r2SCAN meta-GGA gives LuZrCN in #123 a magnetic moment of 0.00 μB/atom.
r2SCAN meta-GGA predicts that Ga15SbTe8Se32 in I-4 has a magnetic moment of 0.00 μB/atom.
r2SCAN meta-GGA gives Ho2Rh3Ga in #164 (remark: 4f moments left out) a magnetic moment of 0.00 μB/atom.
a learned potential, harmonic, on a structure that the potential relaxed and DFT didn't predicts that indium monosulfide (InS) in #58 has a lowest optical phonon at Γ (negative if imaginary) by a learned potential of 44 cm⁻¹, a highest phonon at Γ without the LO shift by a learned potential of 349 cm⁻¹, a lowest phonon among the waves that double the cell (negative if imaginary) by a learned potential of 30 cm⁻¹, a most imaginary phonon (negative, or 0 if there is none) by a learned potential of 0 cm⁻¹, a top of the phonon spectrum by a learned potential of 349 cm⁻¹ and a mean phonon frequency by a learned potential of 185 cm⁻¹. As measured, InS (Pnnm) has a highest zone-centre phonon of 317.6 cm⁻¹ (single crystal, 300 K, Raman scattering).